r2SCAN meta-GGA predicts that CaNiAuSi$_{2}$ in I$\bar{4}$m2, tetragonal (remark: metallic, and in good metals electrons carry most of the heat) has a K/μ of 2.28, a longitudinal sound velocity of 5.07 km/s, a transverse wave speed c$_{T}$ of 2.67 km/s, a mean sound speed of 2.99 km/s, a T$_{D}$ of 346 K and a glass limit of κ$_{lat}$ of 0.88 W m⁻¹ K⁻¹.

r2SCAN+U gives Zn$_{2}$NiAsO$_{6}$ in C2/c, monoclinic a K/μ of 2.84, a longitudinal sound velocity of 6.65 km/s, a transverse wave speed c$_{T}$ of 3.26 km/s, a mean sound speed of 3.66 km/s, a T$_{D}$ of 501 K and a glass limit of κ$_{lat}$ of 1.5 W m⁻¹ K⁻¹.

r2SCAN meta-GGA gives WPt9Al2 in P4/mmm (remark: metallic, and in good metals electrons carry most of the heat) a K/μ of 2.58, a longitudinal sound velocity of 4.58 km/s, a transverse wave speed c$_{T}$ of 2.31 km/s, a mean sound speed of 2.60 km/s, a T$_{D}$ of 314 K and a glass limit of κ$_{lat}$ of 0.84 W m⁻¹ K⁻¹.

r2SCAN meta-GGA gives hexagonal close-packed Ru (remark: metallic, and in good metals electrons carry most of the heat) a K/μ of 1.63, a longitudinal sound velocity of 7.05 km/s, a transverse wave speed c$_{T}$ of 4.10 km/s, a mean sound speed of 4.55 km/s, a T$_{D}$ of 569 K and a glass limit of κ$_{lat}$ of 1.5 W m⁻¹ K⁻¹. When it is measured, the longitudinal speed of sound is 6530 m/s (hcp, 293 K), the transverse speed of sound is 3740 m/s (hcp) and the Debye temperature is 555 K (compiled low-temperature limit).